Calculated properties

Y4AuTe3 (Cmmm) was studied in r2SCAN+rVV10, where its compression modulus equals 63 GPa.
Sr3CoON2 (P4/mmm) was studied in r²SCAN, where its compression modulus equals 80 GPa.
Sc2Ni9Sn (P4/mmm) was studied in r²SCAN, where its compression modulus equals 170 GPa.
CaBi7Ti6O24 (P1) was studied in r²SCAN, where its compression modulus equals 88 GPa.
Within r2SCAN+rVV10, CrVSe4 (P-6m2) is found to have a compression modulus of 40 GPa.
Within r²SCAN, ferroelectric perovskite cadmium titanium oxide (Pna21) is found to have a compression modulus of 169 GPa. In experiments on CdTiO3 (perovskite, Pnma), the bulk modulus is 212 GPa (isotropic aggregate).
Within r2SCAN+rVV10, ThSb (thorium monoantimonide) (Pm-3m) is found to have a compression modulus of 85 GPa. Experiment gives it a bulk modulus of 99 GPa (8-coordinate, high-pressure phase).
Sc5SiTe4 (I4/m) was studied in r²SCAN, where its compression modulus equals 64 GPa.
ScMnGa2 (Cmcm) was studied in r²SCAN, where its compression modulus equals 90 GPa.
Ti4NbC3N2 (R-3m) was studied in r²SCAN, where its compression modulus equals 285 GPa.
scheelite-type yttrium vanadate (I41/a) was studied in r²SCAN, where its compression modulus equals 155 GPa. Measurements on it find a bulk modulus of 138 GPa (powder, high-pressure XRD).
CmPd3 (Pm-3m) was studied in r²SCAN, where its compression modulus equals 134 GPa.
Within r²SCAN, InRh4S8 (F-43m) is found to have a compression modulus of 78 GPa.
CaPt2GaSi (P4/nmm) was studied in r²SCAN, where its compression modulus equals 126 GPa.
MgAl4VO8 (R3m) was studied in r2SCAN+U, where its compression modulus equals 201 GPa.
Li(XeF2)3(AsF6) (P21) was studied in r2SCAN+rVV10, where its compression modulus equals 14 GPa.
Ba2Sr2In3 (R-3m) was studied in r²SCAN, where its compression modulus equals 20 GPa.
Within r²SCAN, TaRhPtCu (I-4m2) is found to have a compression modulus of 256 GPa.
FePt5Ag2 (I4/mmm) was studied in r²SCAN, where its compression modulus equals 198 GPa.
Within r²SCAN, Mg3CuAu4 (P4/mmm) is found to have a compression modulus of 104 GPa.
Within r2SCAN+rVV10, CH3NdO7S (P43) is found to have a compression modulus of 46 GPa.
Within r²SCAN, Ni3P (trinickel phosphide) (Cmcm) is found to have a compression modulus of 220 GPa. Measurements on Ni3P (schreibersite, I-4) find a bulk modulus of 195 GPa (298 K, isothermal, third-order Birch-Murnaghan fit, powder and single-crystal data, synchrotron XRD compression).
Within r²SCAN, LaPdAu2 (Cmcm) is found to have a compression modulus of 108 GPa.
Within r²SCAN, TiMnRu2 (Fm-3m) is found to have a compression modulus of 213 GPa.